rock-salt NbN
functional: DFT-PBEsol
lattice constant a: 4.377 Å
density: 8.468 g/cm³
mean distance to the nearest neighbour: 2.189 Å
mean distance from Nb to its 6 nearest neighbours: 2.189 Å
measured: a = 4.382 Å (diffraction), density 8.4 g/cm³ (NaCl type)

InGaAlAs₃, slab model of the (100) surface, ~8 Å thick ({100} of the parent tetragonal lattice)
functional: DFT-PBEsol
lattice constant a: 4.116 Å
lattice constant b: 17.44 Å
mean distance to the nearest neighbour: 2.477 Å
height between the outermost atoms: 6.780 Å

ordered InAs₀.₇₅P₀.₂₅ (space group P-42m), at a (001) biaxial strain of +1.6%
functional: DFT-PBE
lattice constant a: 6.231 Å
lattice constant c: 5.991 Å

Mo₂SSeTe₂ (space group Cm)
functional: rVV10
lattice constant a: 27.71 Å
lattice constant b: 3.440 Å
lattice constant c: 5.938 Å

SrH2 (space group Fm-3m), Y substituting for Sr, 1 in 16
functional: DFT-PBEsol
lattice constant a: 5.742 Å
mean distance from the doped site to its 8 nearest neighbours: 2.274 Å
change in volume per atom: -2.611 %

VMoO2 (space group P-3m1), Mn substituting for Mo, 11.1% Mn
functional: DFT-PBE
lattice constant a: 2.730 Å
lattice constant c: 5.962 Å
mean distance from the doped site to its 6 nearest neighbours: 2.258 Å

MoCrS₂Se₂ (space group P3m1)
functional: PBE+D3(BJ)
lattice constant a: 3.167 Å
lattice constant c: 12.29 Å

Mo3ReS8 (space group Pmm2), As substituting for S (site 4 of 4), 1 in 16
functional: PBE+D3(BJ)
lattice constant a: 3.161 Å
lattice constant b: 11.83 Å
lattice constant c: 5.461 Å
mean distance from the doped site to its 3 nearest neighbours: 2.538 Å
change in volume per atom: -0.784 %